First-principles data

Calculations on Ca2GeN4Ti [I-4] (-2% (001) biaxial strain) with DFT (PBE) yield a volume per atom of 14.4 Å³/atom. Calculations on barium chloride (BaCl2) [P-62m] (ε_[11-20] = -0.5%, uniaxial) with SevenNet-l3i5+D3(BJ) (machine-learned potential) yield a volume per atom of 29.2 Å³/atom. As measured, unstrained BaCl2 (Fm-3m) has a volume of 32.95 Å³/atom (diffraction).